Calculated properties

| Compound | Space group | Case | Functional | Remark | Work function [eV] | expt. |
|---|---|---|---|---|---|---|
| Be | P63/mmc | (11-20) surface, 6.8 Å film | PBEsol | - | 4.08 | Be (P63/mmc): work function 4.98 eV |
| rhombohedral ScCuAsCl | R3m | ultrathin sheet, 1 monolayer | r²SCAN | doubtful | 3.76 | - |
| tetragonal CoCr | P4/mmm | (110) facet, 3.5 Å thick film | PBEsol | doubtful | 4.67 | - |
| Al5Mg | - | (010)-oriented film, parent-cubic {110} orientation, with a thickness of about 7 Å | PBE+D4 | - | 3.90 | - |
| AlPt | - | (001)-oriented film, approximately 10 Å thick, with Co on the outermost Al sites | PBE | - | 4.91 | - |
| TiNiGe2 | Pmn21 | (100) surface, 5.8 Å film | PBEsol | - | 4.52 | - |
| CsCl-type RuTi | - | (110) facet, 8.7 Å thick film | r²SCAN | - | 4.66 | - |
| orthorhombic Co2MnWP2 | Pmn21 | (100) facet, 3.5 Å thick film | PBEsol | - | 4.83 | - |
| orthorhombic ordered Hf0.5Ti0.5Si | Pmc21 | (010) facet, 5.1 Å thick film | LDA | - | 4.35 | - |
| orthorhombic NiFeB2 | Pmc21 | (010) facet, 3.9 Å thick film | PBE | doubtful | 5.21 | - |
| Ge3Si3P4As2 | - | Sn at the As position (Sn_{As}) (next to 2 Ge and 1 Si) in a sheet, site fraction 1/6 | r²SCAN | doubtful | 5.39 | - |
| orthorhombic Cu2GeSe3 | - | (010) facet, 11.9 Å thick film | PBEsol | - | 4.47 | - |
| hexagonal MoPH | P-6m2 | (11-20) facet, 7.6 Å thick film | PBE | - | 4.84 | - |
| ordered NiGe0.5Si0.5 | - | (100)-oriented film, approximately 9 Å thick, with Ti on the outermost Ge sites | PBEsol | - | 3.79 | - |
| W2Mo5 | R-3m | (0001) surface, 12.7 Å film | PBE | - | 3.97 | - |
| epsilon-Ag3Sn | Pmmn | (100) surface, 11.9 Å film | PBEsol | - | 4.53 | - |
| B2 TiCo | Pm-3m | (110) facet, 6.3 Å thick film | PBE | - | 4.16 | - |
| Si3C | P3m1 | (11-20) surface, 10.1 Å film | PBEsol | - | 4.67 | - |
| Pt2Al3 | P-3m1 | (10-10) surface, 14.6 Å film | PBE | - | 4.61 | - |
| monoclinic TaVTe4 | P2/m | ultrathin sheet, 1 monolayer | LDA | - | 4.72 | - |
| ScZrCu2 | P4/mmm | (110) surface, 9.0 Å film | r²SCAN | - | 3.68 | - |
| NbP | I41md | (110) surface, 12.9 Å film | WC | - | 3.96 | - |
| C40 VSi2 | P6422 | (0001) facet, 10.6 Å thick film | r²SCAN | doubtful | 4.08 | VSi2 (P6222): work function 3.2 eV (298 K) |
| InAs | - | (110)-oriented film, approximately 11 Å thick, with N on the outermost As sites | r²SCAN | - | 4.65 | - |